Simulation summary

[hybrid DFT (HSE06)] rhombohedral Au3Cu2Sn in R32, No. 155: average DOS within approximately ±0.2 eV of the Fermi level = 0.321 states/eV per atom
[HSE12] trigonal AsIn3NSb in P3m1, No. 156, +1% [1-100] uniaxial strain: calculated VBM–CBM gap = 0.00 eV
[rev-vdW-DF2] trigonal ScSnTe3 in P-31m, No. 162: E_form = -0.64 eV/atom
[GFN1-xTB (tight binding)] trigonal S3Se5W4 in P3m1, No. 156 (remark: doubtful: it relaxed to a cell whose proportions differ from the given one's by over 8%): lowest q = 0 optical phonon frequency ν_opt (minus sign if imaginary) = 15.64 cm^-1
[DFT-PBEsol] InAlSb2 in P-4m2, +2% biaxial strain in the (001) plane, other dimensions held: strain energy Es = 7.473 meV/atom, mean in-plane normal stress in the tension-positive convention = 1.987 GPa
[DFT-PBEsol] tetragonal GeMgV in P4/nmm, No. 129, at a pressure of 6 GPa: cell volume per atom = 15.5 Å³ per atom
[PET-OMat-S (machine-learned potential)] Sc3Pd2Ga in P4/mmm: C44 = 49.72 GPa, VRH Poisson's ratio = 0.333, longitudinal wave velocity of the polycrystalline aggregate = 4.860 km s⁻¹, vt (polycrystal) = 2.434 km s⁻¹, Debye characteristic temperature from elastic data = 307.3 K
[r2SCAN+D3(BJ)] orthorhombic Se3Sr4Te in Pmmm, No. 47 (remark: doubtful): conduction-band effective mass = 0.38 m₀
[DFT (LDA)] tetragonal SiTi3Zn2 in P4/mmm, No. 123: average DOS within approximately ±0.2 eV of the Fermi level = 0.903 states/eV per atom
[SG4] Hf2ZrRh in P4/mmm: bulk modulus B = 134 GPa
[DFT (r2SCAN)] trigonal Al8As3P4Sb in P3m1, No. 156, -0.75% [11-20] uniaxial strain: calculated VBM–CBM gap = 0.55 eV
[BLYP] MnFeNiGa in F-43m: total magnetic moment per atom = 1.01 μ_B/atom; vs lab value: saturation moment per atom 0.8625 μB (5 K, SQUID magnetometry)
[DFT (r2SCAN)] trigonal BaO8Ta2Ti in P-3m1, No. 164, lattice parameters set to BaTiV2O8 values: calculated VBM–CBM gap = 3.44 eV
[MACE-MPA-0 (machine-learned potential)] tetragonal CIrLaSi in P4/nmm, No. 129 (remark: without LO-TO splitting): highest-frequency Γ mode without LO–TO splitting = 633 cm^-1
[DFT (LDA)] wurtzite beryllium sulphide, under biaxial strain of +1.5% in the (11-20) plane: calculated VBM–CBM gap = 3.27 eV; vs lab value: unstrained BeS (F-43m): band gap 5.5 eV
[hybrid DFT (HSE06)] Zr4N3 in Cmmm, on the lattice of Ti4N3: average DOS within approximately ±0.2 eV of the Fermi level = 0.306 states/eV per atom
[PET-MAD-S 1.6 (machine-learned potential)] monoclinic Ag2Au3La2Pd4Pt in Pm, No. 6: cell volume per atom = 19.4 Å³ per atom
[hybrid DFT (HSE06)] tetragonal As4GeSiZn2 in I-42m, No. 121: cell volume per atom = 22.2 Å³ per atom
[PET-OMat-S (machine-learned potential)] AlBN2 in P-4m2, at 7.5 GPa: cell volume per atom = 7.9 Å³ per atom
[SevenNet-0 (machine-learned potential)] trigonal C2Hf3S2Sc in P3m1, No. 156: cell volume per atom = 14.9 Å³ per atom
[MS2] cubic Al3Pd2Sn in Pn-3m, No. 224 (remark: doubtful: it includes the strain energy of another functional's geometry): energy relative to the composition-weighted average of PdAl2 and PdSn2 in their Fm-3m forms = 4.272 meV/atom
[hybrid DFT (HSE06)] monoclinic AlO4W in C2/m, No. 12, under biaxial strain of -2% in the (001) plane: calculated direct band gap = 2.349 eV, strain energy Es = 11.26 meV/atom, mean in-plane normal stress in the tension-positive convention = -9.226 GPa
[vdW-DF3-opt2] 1T-platinum(IV) sulfide, [1-100], [0001] shear strain component = +3.38% (remark: doubtful: it relaxed to a cell whose proportions differ from the given one's by over 8%): lowest q = 0 optical phonon frequency ν_opt (minus sign if imaginary) = 287.5 cm^-1
[DFT (r2SCAN)] trigonal MgO6TeTi in P312, No. 149: unit-cell parameter a = 5.070 Å, lattice parameter c = 4.524 Å, ρ = 4.877 g cm⁻³, mean nearest-neighbour (NN) spacing = 1.957 Å